First-principles data

Q: What does PET-OMat-S (machine-learned potential) give for SnNbTiC [P-6m2]?
A: The volume is 15.5 Å^3/atom.

Q: What does MS-B86bl give for RhPdSrGe<sub>2</sub> [I-4m2]?
A: The volume is 19.6 Å^3/atom.

Q: What does DFT (r2SCAN) give for Zr3PdPt2Zn3In3 [Imm2]?
A: The volume is 17.9 Å^3/atom.

Q: What does DFT (r2SCAN) give for Sc2CuZn3 [R-3m]?
A: The volume is 16.1 Å^3/atom.

Task: estimate the DFT-PBEsol result for Si<sub>9</sub>Ge<sub>3</sub>N<sub>16</sub> [P1].
Answer: volume 11.0 Å^3/atom

Task: estimate the HSE12s result for Cu<sub>3</sub>SbTe<sub>4</sub> [I-42m].
Answer: volume 28.4 Å^3/atom

Q: What does DFT (LDA) give for AlGaN<sub>2</sub> [P4/nmm]?
A: The volume is 8.8 Å^3/atom.

Q: What does hybrid DFT (HSE06) give for CuNaKAs [Ama2]?
A: The volume is 25.1 Å^3/atom.

Q: What does hybrid DFT (HSE06) give for AgTi [Pmma] ((010) plane strained biaxially by -2.4%)?
A: The volume is 17.0 Å^3/atom.
As measured, unstrained AgTi (P4/mmm) has a volume of 17.17 Å³/atom (diffraction).

Task: estimate the DFT-PBEsol result for Rh<sub>2</sub>Re [Cmcm] ((010) plane strained biaxially by +2%).
Answer: volume 14.1 Å^3/atom

Q: What does rSCAN give for AlB2-type TiB2 [P6/mmm]?
A: The volume is 8.5 Å^3/atom.
Experiment gives TiB2 (P6/mmm) a volume of 8.59 Å³/atom (diffraction).

Q: What does DFT (LDA) give for Cd<sub>2</sub>ZnSeTe<sub>2</sub> [P3m1]?
A: The volume is 29.2 Å^3/atom.

Q: What does WC give for rock-salt LaSe [Fm-3m]?
A: The volume is 27.8 Å^3/atom.
In the lab, LaSe (Fm-3m) shows a volume of 27.82 Å³/atom (diffraction).

Q: What does r2SCAN+rVV10 give for CoGe<sub>2</sub>I<sub>6</sub> [C2/m]?
A: The volume is 34.1 Å^3/atom.

Q: What does DFT-PBEsol give for Sr3AsBr3 [Pm-3m]?
A: The volume is 33.8 Å^3/atom.

Q: What does DFT-PBEsol give for FeMnAs<sub>4</sub> [P2/m]?
A: The volume is 15.0 Å^3/atom.